At the GGA-PBE level, PdRuFe4 [Cmme] (+2.4% biaxial strain in the (001) plane, other dimensions held) (remark: doubtful) shows a strain energy of 18.08 meV atom⁻¹.

According to GGA-PBE, ZrGe2N4 [R3m] ([0001] axis strained uniaxially by +3%) (remark: doubtful) has a hole conductivity effective mass (directional harmonic mean) of 0.894 mₑ.

According to LDA, CdI2-type tin diselenide ((0001) plane strained biaxially by -1.5%) (remark: without LO-TO splitting) has a top zone-centre optical mode of 251 cm-1.

According to GGA-PBEsol, the manganese zinc aluminum carbide Mn6ZnAlC2 [P4/mmm] has a theoretical density of 6.871 g cm⁻³, a mean distance to the closest neighbouring atom of 2.040 Å, a lattice parameter a of 3.768 Å, a unit-cell edge length c of 7.591 Å and a mean bond length between the Al site and its 12 nearest neighbours of 2.645 Å.

At the GGA-PBEsol level, ScBN2 [P-3m1] shows a density of states within about 0.4 eV of the Fermi energy of 0.279 states/eV per atom.

At the optB88-vdW level, zinc metasilicate (ZnSiO3) [Pmn2_1] (remark: doubtful) shows a hole conductivity effective mass (directional harmonic mean) of 2.629 mₑ.

According to HSE03, the lanthanum copper indium oxide LaCu2InO4 [C2/m] ((001) plane strained biaxially by +2%, remaining dimensions unchanged) has a calculated energy band gap of 1.85 eV.

At the GGA-PBEsol level, Ni [Fm-3m] shows a K0 of 228 GPa. As measured, it has a bulk modulus of 180 GPa (fcc, approximate value).

According to SCAN, the lithium niobium osmium selenide Li2NbOsSe6 [R3] has a density of states within about 0.2 eV of the Fermi energy of 0.631 states/eV per atom.

According to PBE+D3(BJ), GaAlN2 [P3m1] (-1.5% biaxial strain in the (0001) plane) has a calculated Eg (direct) of 2.461 eV.

According to PBE+rVV10L, 2H-tantalum disulfide [P6_3/mmc] (external pressure of 1.5 GPa) has an atomic volume of 19.2 A^3/atom. Experimentally, TaS2 (P63/mmc) at ambient pressure has a volume of 19.18 Å³/atom (diffraction).

According to GGA-PBEsol, the titanium vanadium oxide TiVO4 [Pmmm] ((001) plane strained biaxially by -1.5%) has a total magnetic moment per atom of 0.17 μ_B/atom.